{"formula": "SrLaAgZn", "sg": "Pm", "case": "Pm order with 75% unlike pairs", "xc": "r2SCAN", "volume [Å³ per atom]": 29.5}
{"formula": "AgSn₂Sb₃", "sg": "#8", "xc": "PBEsol", "volume [Å³ per atom]": 33.4}
{"formula": "Sr₂AuAl", "sg": "#160", "xc": "r2SCAN", "volume [Å³ per atom]": 36.0}
{"formula": "CoAuSn", "sg": "I4/mmm", "case": "at 6 GPa", "xc": "PET-MAD-S 1.6 (machine-learned potential)", "volume [Å³ per atom]": 16.4}
{"formula": "MnNiSe₂O₈", "sg": "#164", "xc": "r2SCAN", "remark": "not the ground state", "volume [Å³ per atom]": 12.7}
{"formula": "NaRb2Ag3BiSb", "sg": "R3m", "xc": "HSE06", "volume [Å³ per atom]": 35.9}
{"formula": "MgAg₂ZrSe₄", "sg": "#82", "case": "biaxial ε∥ = +2.4%, (001) plane", "xc": "PBEsol", "volume [Å³ per atom]": 26.8}
{"formula": "RuGe₂", "sg": "#64", "xc": "HSE06", "volume [Å³ per atom]": 15.9}
{"formula": "Ga₄NAs₂P", "sg": "#160", "case": "at a pressure of 5 GPa", "xc": "GFN1-xTB (tight binding)", "volume [Å³ per atom]": 19.5}
{"formula": "BaV₃O₈", "sg": "#12", "xc": "SevenNet-0 (machine-learned potential)", "volume [Å³ per atom]": 15.9}
{"formula": "La₂AsBi", "sg": "#123", "xc": "PBEsol", "volume [Å³ per atom]": 31.9}
{"formula": "C₆H₁₁NO₅", "sg": "#1", "case": "at a pressure of 2 GPa", "expt.": "C6H11NO5 (P1) at ambient pressure: volume = 8.15 Å³/atom (150 K, diffraction)", "xc": "rVV10", "volume [Å³ per atom]": 7.5}
{"formula": "ordered In₀.₅Sc₀.₅BN₂", "sg": "#121", "xc": "LDA", "volume [Å³ per atom]": 9.3}
{"formula": "ErIrSi₃", "sg": "#107", "xc": "r2SCAN", "volume [Å³ per atom]": 17.0}
{"formula": "rocksalt neptunium monotelluride", "xc": "PBEsol", "volume [Å³ per atom]": 28.1}
{"formula": "Ca₃PBrCl₂", "sg": "#123", "xc": "r2SCAN", "volume [Å³ per atom]": 27.2}
{"formula": "RbK₂Cu₃As₂", "sg": "#166", "xc": "r2SCAN", "volume [Å³ per atom]": 25.0}
{"formula": "A15 Ta₃Au", "case": "+2.4% uniaxial strain parallel to [110]", "expt.": "unstrained Ta3Au (Pm-3n): volume = 17.78 Å³/atom (diffraction)", "xc": "r2SCAN", "volume [Å³ per atom]": 17.8}
{"formula": "Mo₄MnGaSe₈", "sg": "#216", "case": "biaxial ε∥ = -2%, (111) plane", "xc": "PBEsol", "volume [Å³ per atom]": 19.9}
{"formula": "Cd₄MnPd₅", "sg": "#123", "case": "moments aligned ferromagnetically", "xc": "LDA", "volume [Å³ per atom]": 15.5}
{"formula": "HfCoGa₅", "sg": "#123", "xc": "PET-OMat-S (machine-learned potential)", "volume [Å³ per atom]": 16.2}
{"formula": "alpha-TiPt", "case": "+3% uniaxial strain parallel to [010]", "expt.": "unstrained TiPt (Pm-3m): volume = 16.26 Å³/atom (diffraction)", "xc": "MEAM (force field)", "volume [Å³ per atom]": 16.0}
{"formula": "KTl₃I₄", "sg": "#65", "xc": "r2SCAN", "volume [Å³ per atom]": 44.1}
{"formula": "Ti₆MoAl₅", "sg": "#65", "xc": "EAM (force field)", "volume [Å³ per atom]": 17.8}
{"formula": "ordered Hg₀.₇₅Cd₀.₂₅S₀.₅Se₀.₅", "sg": "#35", "xc": "LAK", "volume [Å³ per atom]": 29.2}
{"formula": "InAlS2Se", "sg": "Cmc21", "case": "-1.5% biaxial strain in the (010) plane", "xc": "rev-vdW-DF2", "volume [Å³ per atom]": 23.2}
{"formula": "NdCuSn₃", "sg": "#107", "xc": "LDA+U", "remark": "not the ground state; doubtful: the cell isn't fully relaxed", "volume [Å³ per atom]": 23.9}
{"formula": "Pt₁₀CdIn", "sg": "#65", "case": "biaxial ε∥ = +0.8%, (001) plane", "xc": "r2SCAN", "volume [Å³ per atom]": 16.0}
{"formula": "Co₄Ni₃Cu", "sg": "#10", "case": "+1% uniaxial strain parallel to [010]", "xc": "EAM (force field)", "volume [Å³ per atom]": 11.2}
{"formula": "Au₆Sn₅", "sg": "#15", "case": "biaxial ε∥ = +1.5%, (001) plane", "xc": "PET-OMat-S (machine-learned potential)", "volume [Å³ per atom]": 23.5}
{"formula": "ordered Mg₀.₂₅Hg₀.₂₅Zn₀.₅S₀.₇₅Se₀.₂₅", "sg": "#8", "xc": "HSE06", "volume [Å³ per atom]": 22.9}
{"formula": "Ba2OsP2", "sg": "I4/mmm", "case": "at 2 GPa", "xc": "r2SCAN", "volume [Å³ per atom]": 29.6}